DFT results

Calculations on MnTiO3 (space group R3c, #161) (-0.75% biaxial strain in the (0001) plane) with DFT-PBEsol yield a cell length a of 5.078 Å, a cell parameter along the c axis of 13.94 Å, a theoretical density of 4.825 g cm⁻³, an avg. NN distance rNN of 1.915 Å, a distance from manganese to the closest atom in its first coordination shell of 2.045 Å and a maximum first-shell Mn–neighbour separation r_max of 2.186 Å. As measured, unstrained MnTiO3 (II, R3c) has a = 5.205, c = 13.699 Å (298 K). As measured, unstrained MnTiO3 (LiNbO3 structure (MnTiO3-II), R3c) has a density of 4.68 g/cm³.

Calculations on cubic GaN with DFT-PBEsol yield an E_f of -0.58 eV per atom. In experiments on GaN (P63mc), the formation enthalpy is -0.67 eV per atom (a quantity whose measured values have been debated).

With SevenNet-l3i5 (machine-learned potential), we obtain for In4AlN5 (space group R3m, #160) an E_f of -0.16 eV per atom.

Calculations on H-LaBO3 with DFT-PBE yield a distance from oxygen to the closest atom in its first coordination shell of 1.381 Å and a maximum first-shell O–neighbour separation r_max of 1.384 Å.

With DFT (LDA), we obtain for Pt2Ni2GeSi (space group Cm, #8) a mean density of states in a window of roughly ±0.4 eV centred on EF of 0.337 states/eV per atom.

Calculations on GeSi9C2 (space group Cm, #8) (+3% biaxial strain in the (010) plane, other dimensions held) with AM05 yield a mean density of states in a window of roughly ±0.4 eV centred on EF of 0.124 states/eV per atom.

Calculations on Ir2PtPdSi4 (space group Pm, #6) (-0.8% biaxial strain in the (001) plane) with PET-MAD-S 1.6 (machine-learned potential) yield an atomic volume of 14.5 Å³/atom.

With DFT-PBE, we obtain for PrMn4In8 (space group I4/mmm) an E_f of 0.01 eV per atom.

With LAK, we obtain for Li2VSe2 (space group P-4m2, #115) (spins alternating (001) planes) (remark: doubtful: it includes the strain energy of another functional's geometry) a ΔE with respect to the FM-initialized state of -6.71 meV per V atom.

With PET-OMat-S (machine-learned potential), we obtain for VMo2GeSi5 (space group I4mm) an atomic volume of 13.6 Å³/atom.

Calculations on SrGa4 (space group I4/mmm, #139) with SevenNet-0 (machine-learned potential) yield an E_f of -0.41 eV per atom.

With r2SCAN+rVV10, we obtain for CoNi3Ge2Si2 (space group Pm, #6) a mean density of states in a window of roughly ±0.2 eV centred on EF of 0.284 states/eV per atom.